Simulation summary

When PdCd3 [Fmmm] is calculated with r²SCAN, the lattice constant a is 5.867 Å, the lattice constant b is 5.836 Å, the lattice constant c is 8.664 Å, the density is 9.933 g/cm³, the mean distance to the nearest neighbour is 2.918 Å and the mean distance from Cd to its 12 nearest neighbours is 2.972 Å.
We ran r²SCAN on Y2Au2S3O [Pm] (remark: doubtful: it relaxed to a cell whose proportions differ from the given one's by over 8%) and found that its bulk modulus is 41 GPa.
When Nb3Ru4Ir [I4/mmm] is calculated with SevenNet-0 (machine-learned potential), the energy of formation is -0.21 eV per atom.
We ran HISS on MgHgSeTe [Cm] and found that its volume is 30.7 Å³ per atom.
When HgPbS2 [P-4m2] is calculated with N12, the hole mass (harmonic mean over directions) is 1.070 m_e.
When Hg6S2Te3Se [Cm] (on the lattice of Cd6S2Te3Se) is calculated with PBEsol, the mean distance to the nearest neighbour is 2.626 Å and the mean distance from the Hg site to its 4 nearest neighbours is 2.691 Å.
We ran PET-OMat-S (machine-learned potential) on Mg5Au3 [Cmmm] and found that its lowest optical phonon at the zone centre (negative if imaginary) is 31.16 cm⁻¹.
When In4AlP4Sb [R3m] (on the lattice of In4AlAs4Sb) is calculated with r²SCAN (remark: without LO-TO splitting), the top optical phonon is 389 cm⁻¹.
When MgHg2Be2S5 [Imm2] is calculated with HSE06, the energy of formation is -0.80 eV per atom.
We ran PBEsol on Cs2SrPb2Se4 [C2/m] and found that its transverse speed of sound in a polycrystal is 1.297 km/s and its elastic Debye temperature is 131.3 K.
When Sc3InO [Pmmm] is calculated with PBEsol (remark: without LO-TO splitting), the top optical phonon is 485 cm⁻¹.
We ran rev-vdW-DF2 on La2Sc [Cmcm] and found that its density of states within about 0.4 eV of the Fermi level is 1.653 states/eV per atom.
When Cu2SiS3 [Imm2] (-1.5% biaxial strain in the (010) plane) is calculated with PBEsol+D3, the calculated smallest direct gap is 0.323 eV. When unstrained Cu2SiS3 (Cc) is measured, the band gap is 2.56 eV (powder).
We ran r2SCAN+D3(BJ)-ATM on BeZn3STe3 [R3m] (remark: without LO-TO splitting) and found that its top optical phonon is 433 cm⁻¹.
When Ti2MoNi [P4/mmm] is calculated with r2SCAN+SOC, the volume is 14.6 Å³ per atom.
When Ti3Ta3C4Si2 [P3m1] is calculated with rSCAN (remark: doubtful: it includes the strain energy of another functional's geometry), the energy of formation is -0.84 eV per atom.
We ran PBEsol on AuCu4In2Sn [Pmm2] and found that its volume is 17.7 Å³ per atom.
We ran SG4 on BaSO4 [I41/amd] and found that its volume is 16.0 Å³ per atom. When BaSO4 (Pnma) is measured, the volume is 14.45 Å³/atom (diffraction).
We ran r2SCAN+D3(BJ) on YZn2SbO6 [R3] (remark: doubtful) and found that its hole mass (harmonic mean over directions) is 4.309 m_e.
When hexagonal diamond Si (-2% biaxial strain in the (11-20) plane) is calculated with CAM-B3LYP, the calculated band gap is 3.26 eV. As measured, unstrained Si (4-layer polytype, P63/mmc) has a band gap of 1.2 eV (optical transmission).
When KAuF4 [I4/mcm] is calculated with HSE06, the density is 4.817 g/cm³, the mean distance to the nearest neighbour is 2.061 Å, the lattice constant a is 6.131 Å, the lattice constant c is 11.45 Å and the mean distance from the K site to its 8 nearest neighbours is 2.762 Å. When it is measured, the density is 5.07 g/cm³ (KBrF4 type, powder, X-ray density) and a = 5.99, c = 11.38 Å (powder diffraction).
When Eu2SeTe [Pmmn] is calculated with HSE06 (remark: doubtful: it includes the strain energy of another functional's geometry), the energy of formation is -2.03 eV per atom.
We ran PBEsol on Cr3Mo2WB6 [C2] (on the lattice of Ta3Mo2WB6) (remark: without LO-TO splitting) and found that its top optical phonon is 658 cm⁻¹.
We ran r²SCAN on In3Al2P2Sb3 [R3m] (on the lattice of In3Ga2P2Sb3) and found that its mean distance to the nearest neighbour is 2.618 Å and its mean distance from the Al site to its 4 nearest neighbours is 2.625 Å.
When NaBaTi2O6 [P4/mmm] is calculated with PBEsol, the elastic constant C33 is 320.5 GPa, the elastic constant C44 is 89.35 GPa, the Poisson's ratio (Hill average) is 0.255, the longitudinal speed of sound in a polycrystal is 7.870 km/s, the transverse speed of sound in a polycrystal is 4.516 km/s and the elastic Debye temperature is 651.8 K.
We ran optB88-vdW on RuN2 [Pnnm] and found that its density of states within about 0.2 eV of the Fermi level is 0.447 states/eV per atom.
When MgSnO3 [Amm2] is calculated with B3LYP, the highest zone-centre vibration of the computed cell is 754.3 cm⁻¹.
We ran RS-DDH on Cs2PbCl4Br2 [I4/mmm] (on the lattice of Cs2GeCl4Br2) and found that its calculated smallest direct gap is 3.167 eV.
We ran PBEsol on K3YI6 [R-3] and found that its static permittivity is 6.4.
We ran AK13 on Ga3Al2As4Sb [Cm] and found that its mean electron mass is 0.13 electron masses.
We ran HLE17 on Cs2GeP2 [Ibam] and found that its mean electron mass is 1.19 electron masses.
We ran HSE06 on AgGa3As2Se2 [P-4m2] (-1.2% biaxial strain in the (110) plane) and found that its lowest optical phonon at the zone centre (negative if imaginary) is 35.15 cm⁻¹.